Calculated properties

MACE-MPA-0 (machine-learned potential) predicts that the Na-Tl compound NaTl (Pm-3m) has a ΔE_f of -0.11 eV per atom. In experiments on NaTl (Fd-3m), the formation enthalpy is -37.65 kJ/mol, or -0.1951 eV/atom (quoted from Kubaschewski).

r²SCAN predicts that hafnium zirconium titanium oxide (HfZrTi2O8) (C222) (remark: doubtful: it includes the strain energy of another functional's geometry) has a ΔE_f of -3.57 eV per atom.